First-principles data

Measurements on CdSb (Pbca) find a formation enthalpy of -14.4 kJ/mol (298 K). According to r²SCAN, orthorhombic CdSb (Pbca, #61) (remark: doubtful: it includes the strain energy of another functional's geometry) has an enthalpy of formation of -0.08 eV/atom.
According to r²SCAN, Al substituting for Pb in Pb2GeSi5 (Cmm2) (25% Al) has a DOS near E<sub>F</sub> (about ±0.4 eV) of 0.185 states/eV per atom.
At the PBE level, Li substituting for Na in Na2O (Fm-3m) (1 in 32) shows an energy of substitution of -0.46 eV.
According to r2SCAN+D3(BJ), ZrSe3 (P21/m) has an average spacing between adjacent layers of 9.394 Å.
At the r²SCAN level, the tetragonal ordered Hf<sub>1.5</sub>Ti<sub>0.5</sub>CN (110) surface (P4mm, #99) (6.8 Å thin film) shows a surface energy per unit area of 1.64 J/m^2.
According to r²SCAN, monoclinic ordered Sn<sub>0.25</sub>Ge<sub>0.5</sub>Si<sub>0.25</sub>O<sub>2</sub> (Pm, #6) has a volume per atom of 9.6 Å³/atom.
Experimentally, W (Im-3m) has a mean surface energy of 2.9 J/m². At the LDA level, the cubic W (111) surface (Im-3m, #229) (6.4 Å thin film) (remark: doubtful: it includes the strain energy of another functional's geometry) shows a surface energy per unit area of 4.13 J/m^2.
At the PBE+D3 level, the 3C-AlN (110) surface (12.4 Å thin film) (remark: doubtful: it includes the strain energy of another functional's geometry) shows a surface energy per unit area of 2.58 J/m^2.
According to PET-OMAD-S (machine-learned potential), the neutral titanium vacancy (V<sub>Ti</sub>) in orthorhombic Ti<sub>2</sub>ZrPb<sub>3</sub>O<sub>9</sub> (Cmm2, #35) (30 atoms per supercell, pure elements as reference) has a formation energy E<sub>f</sub> of 11.79 eV.
According to PBEsol, orthorhombic ordered Ba<sub>0.5</sub>Sr<sub>0.5</sub>ZrO<sub>3</sub> (Pmm2, #25) (remark: doubtful) has an orientationally averaged effective hole mass (harmonic average) of 1.276 mₑ.
At the PW91 level, the orthorhombic ordered In<sub>0.8</sub>Ga<sub>0.2</sub>Sb (100) surface (Imm2, #44) (9.1 Å thin film) shows a conduction band minimum below the vacuum level of 3.68 eV.
At the SevenNet-0 (machine-learned potential) level, the neutral carbon vacancy (V<sub>C</sub>) (next to 3 Si and 1 Ta) in hexagonal TaSiC<sub>2</sub> (P6<sub>3</sub>mc, #186) (32 atoms per supercell, pure elements as reference) shows a formation energy E<sub>f</sub> of 1.57 eV.
At the PBE level, the (100) surface of BaCuSbF (P4/nmm) (6.8 Å film) shows a surface energy per unit area of 0.53 J/m^2.
At the LDA level, Ta (Im-3m) shows a DOS near E<sub>F</sub> (about ±0.4 eV) of 1.228 states/eV per atom.
According to PBE, tetragonal IrCo (P4/mmm, #123) (remark: doubtful) has a volume per atom of 12.6 Å³/atom.
According to PBEsol, the rhombohedral InBNAs (11-20) surface (R3m, #160) (5.2 Å thin film) has an E<sub>vac</sub> − E<sub>F</sub> of 4.77 eV.
According to LDA, cubic Li<sub>4</sub>ClF<sub>3</sub> (Pm-3m, #221) has a volume per atom of 10.0 Å³/atom.
In experiments on NiSi (Pnma), the work function is 4.84 eV. At the PBEsol level, the (001) surface of B20 NiSi (P213) (13.4 Å film) shows an E<sub>vac</sub> − E<sub>F</sub> of 4.75 eV.
According to PBE, the (11-20) surface of rhombohedral Bi (R-3m) (6.9 Å film) has a conduction band minimum below the vacuum level of 4.26 eV.
At the r²SCAN level, the (100) surface of PdNiSi2 (Pmn21) (3.4 Å film) shows a DOS near E<sub>F</sub> (about ±0.2 eV) of 0.423 states/eV per atom.
At the r²SCAN level, monoclinic ordered Sn<sub>0.25</sub>Ge<sub>0.25</sub>Si<sub>0.5</sub>O<sub>2</sub> (C2/m, #12) shows a calculated widest band gap in the vicinity of the Fermi level of 3.326 eV and a calculated gap between the highest occupied and lowest unoccupied levels of 3.326 eV.
At the PW91 level, the (001) surface of LiAlO2 (P41212) (7.9 Å film) shows a conduction band minimum below the vacuum level of 2.63 eV.
According to WC, the orthorhombic Ni<sub>3</sub>Pd<sub>2</sub>Co (010) surface (Amm2, #38) (3.7 Å thin film) has an E<sub>vac</sub> − E<sub>F</sub> of 4.74 eV.
At the HSE06 level, the tetragonal zircon VBiO<sub>4</sub> (110) surface (10.3 Å thin film) shows a calculated energy band gap of 3.74 eV.
According to PBE+D3(BJ), trigonal Ta<sub>2</sub>LiS<sub>4</sub> (P-3m1, #164) has a unit cell dimension a of 3.315 Å, a length of lattice vector c of 12.16 Å, a volumetric mass density of 7.129 g cm⁻³, a mean NN distance of 2.470 Å and an average spacing between adjacent layers of 12.16 Å.
At the rigid-ion Morse (force field) level, the rutile GeO<sub>2</sub> (110) surface (9.4 Å thin film) shows a surface energy per unit area of 1.97 J/m^2.
According to PET-OMat-S (machine-learned potential), rhombohedral CuCo (R-3m, #166) (remark: without LO-TO splitting) has a highest phonon wavenumber at q = 0 (without LO–TO splitting) of 270 cm⁻¹.
When PbSeO3 (P21/m) is measured, a = 4.544, b = 5.514, c = 6.634 Å (single crystal, single-crystal X-ray diffraction, on the paper's own axes) and the density is 7 g/cm³ (monoclinic, 298 K). At the rVV10 level, monoclinic PbSeO<sub>3</sub> (P2<sub>1</sub>/m, #11) shows a unit cell dimension a of 4.535 Å, a b of 5.611 Å, a length of lattice vector c of 6.697 Å, a volumetric mass density of 6.800 g cm⁻³, a mean NN distance of 1.905 Å and a conventional unit-cell parameter β of 106.7 °.
At the RPBE level, the orthorhombic SnZrSe<sub>4</sub> (110) surface (Imma, #74) (10.9 Å thin film) (remark: doubtful: it includes the strain energy of another functional's geometry) shows a surface energy per unit area of 0.16 J/m^2.
At the PBE level, the neutral carbon vacancy (V<sub>C</sub>) in rhombohedral TaHfC<sub>2</sub> (R-3m, #166) (28 atoms per supercell, pure elements as reference) (remark: doubtful: it includes the strain energy of another functional's geometry) shows a formation energy E<sub>f</sub> of 1.11 eV.
At the PBEsol level, wolframite-type TaScO<sub>4</sub> (P2/c, #13) shows a unit cell dimension a of 4.804 Å, a b of 5.679 Å, a length of lattice vector c of 5.104 Å, a volumetric mass density of 6.917 g cm⁻³, a mean NN distance of 1.955 Å and a conventional unit-cell parameter β of 91.43 °.
At the r²SCAN level, monoclinic MnMgK<sub>2</sub>F<sub>6</sub> (C2/m, #12) shows a maximum site-projected spin moment of 4.257 μ_B.